ordered FeS0.5Se0.5 [P4mm, no. 99], 2D slab, 5L; DFT-LDA (remark: doubtful); workfunction: 5.1 eV
ScGe2SbS5 [P3m1], sheet, 2 layers; DFT-LDA (remark: doubtful); workfunction: 6.8 eV
MoNi [P4/nmm], (101) surface, 10.9 Å film; r²SCAN; workfunction: 4.8 eV
Ta2HfSi6(001) slab [C222, no. 21], 6.6 Å slab; r²SCAN; workfunction: 4.1 eV
W2MoSi6 [C222], (001) surface, 6.6 Å film; HSEsol; workfunction: 4.5 eV
Ta (tantalum metal), slab model of the (111) surface, approximately 10 Å thick; GGA-PBEsol; workfunction: 3.9 eV
B11 AgTi(100) slab [P4/nmm, no. 129], 4.3 Å slab; RPBE; workfunction: 3.2 eV
Pt (platinum) [Fm-3m, no. 225], (001) surface, 3.9 Å slab; GGA-PBE; workfunction: 5.8 eV [measured: Pt (Fm-3m): work function 5.32 eV (Richardson plot, thermionic emission)]
ScTe2Sb3Se [R3m], (11-20) surface, 10.4 Å film; r²SCAN+D3(BJ)-ATM; workfunction: 4.2 eV
ordered Hf0.5Zr0.5N(11-20) slab [P-6m2, no. 187], 9.4 Å slab; optB88-vdW; workfunction: 4.0 eV
RuCoGeSi, (100) film, about 14 Å thick (on the ordered crystal's own axes), with Pd for the outermost Ge; GGA-PBEsol; workfunction: 4.5 eV
BiMg(11-20) slab [P-6m2, no. 187], 9.1 Å slab; GGA-PBEsol; workfunction: 3.7 eV
SrPtIn2 [Cmcm], (001) surface, 4.0 Å film; GGA-PBEsol; workfunction: 3.4 eV
PbHgBa(001) slab [C2/m, no. 12], 6.1 Å slab; GGA-PBEsol; workfunction: 2.7 eV
PdSe2 [Pa-3], (100) surface, 9.3 Å film; GGA-PBEsol; workfunction: 4.8 eV [measured: PdSe2 (puckered pentagonal layered, Pbca): work function 4.88 eV (film, 20 layers, Kelvin probe force microscopy)]
PdHfSi(010) slab [Pnma, no. 62], 5.8 Å slab; HSE; workfunction: 4.4 eV
fluorite-type CoSi2 [Fm-3m], (111) surface, 15.5 Å film; DFT-LDA; workfunction: 5.3 eV [measured: CoSi2 (Fm-3m): work function 4.4 eV]
CaF2-type nickel disilicide(111) slab, 9.3 Å slab; DFT-LDA; workfunction: 4.6 eV [measured: NiSi2 (Fm-3m): work function 5.03 eV]
GaPd2Sb, slab model of the (100) surface, thickness: approx. 7 Å, indexing: ordered cell; r²SCAN+SOC; workfunction: 4.6 eV
ordered W0.8Mo0.2(100) slab [C2/m, no. 12], 19.3 Å slab; r²SCAN+rVV10; workfunction: 4.4 eV
Cu2ThSi2(100) slab [I4/mmm, no. 139], 6.1 Å slab; DFT-LDA; workfunction: 4.5 eV
Li2ScAg2 [C2/m], (110) surface, 3.5 Å film; GGA-PBEsol; workfunction: 2.8 eV
NbTa2Si6(001) slab [C222, no. 21], 19.7 Å slab; rev-vdW-DF2; workfunction: 4.5 eV
Pd, (001) film, about 10 Å thick, with Cu for the outermost Pd; GGA-PBE; workfunction: 4.5 eV
Fe2Ni3 [C2/m], (100) surface, 10.7 Å film; DFT-LDA; workfunction: 4.3 eV
Mo5W(100) slab [P2/m, no. 10], 5.4 Å slab; DFT-LDA; workfunction: 3.8 eV
Ni2Ta, slab model of the (110) surface, t ≈ 11 Å, outermost Ni atoms replaced with Ti; DFT-LDA; workfunction: 4.7 eV
Al3Pt2Nb(110) slab [Pmc21, no. 26], 3.7 Å slab; GGA-PBE; workfunction: 4.1 eV
CdAuSb(110) slab [F-43m, no. 216], 4.7 Å slab; DFT-LDA; workfunction: 4.3 eV
Al2CuCo(010) slab [Cmmm, no. 65], 5.6 Å slab; GGA-PBE; workfunction: 4.3 eV
NiCoSi4(100) slab [C2/m, no. 12], 12.3 Å slab; GGA-PBEsol; workfunction: 4.9 eV
FeTeSe(100) slab [Pmn21, no. 31], 3.8 Å slab; MS2 (remark: doubtful); workfunction: 5.0 eV